At the DFT (PBEsol) level, VPt₃ (P6₃/mmc) shows a net moment of 0.00 μB/atom. When VPt3 (Pm-3m) is measured, the saturation moment per atom is 0.025 μB (4.2 K, high-field magnetization to 150 kOe).

At the r2SCAN meta-GGA level, a (101̄0)-oriented Sc₂Te₃ surface (R3̄) (8.1 Å thick layer) shows a surface energy of 0.54 J/m2.

At the PBEsol+SOC level, a (1 1 0)-oriented L21 TiFe₂Ga surface (8.1 Å thick layer) (remark: doubtful: it includes the strain energy of another functional's geometry) shows a surface energy of 2.20 J/m2.

According to HISS, a (100) surface slab of Fe₄Pd₄Ni₅ (around 9 Å in thickness, indices relative to the ordered structure's axes, outermost Fe exchanged for Co) has a largest spin moment on one atom of 3.513 μB.

According to DFT (PBEsol), Zn substituting for Cu in Ca3Cu4Ga4 (I-43m) (1 in 16) has a substitution energy of 0.05 eV.

At the r2SCAN+D3(BJ) level, an isolated sheet of In₂Sb₄Te₉ (Cm) (N = 2 layers) shows a hole mass (harmonic mean over directions) of 0.393 m_e.

At the DFT (PBEsol) level, a (1 0 0)-oriented WRhPtNi surface (I4̄m2) (7.6 Å thick layer) shows a work function of 5.13 eV.

According to HSEsol, a (112̄0)-oriented CsSrBr₃ surface (R3c) (4.2 Å thick layer) has a computed band gap of 5.06 eV.

According to BLYP, Zr3AlSe (Cmcm) has a density of states within about 0.4 eV of the Fermi level of 0.630 states/eV per atom.

According to r2SCAN+SOC, Nb-site In (In(Nb)) (site 2 of 2) in NbSe₂ (P6₃/mmc) (site fraction 1/12) has a density of states within about 0.4 eV of the Fermi level of 0.568 states/eV per atom.

According to DFT (PBEsol), neutral H in an interstitial position (Hᵢ) in Ga₉NAs₈ (P31m) (calculated in a cell of 36 atoms) (remark: doubtful: the moment doesn't fit the electron count, so bands are partly filled on this k-mesh) has a net spin moment of the cell of 0.750 μB and a largest spin moment on one atom of 0.083 μB.

According to EV93, a (1 0 0)-oriented MgZn₅O₆ surface (C2/m) (12.8 Å thick layer) has an ionization energy of 4.33 eV.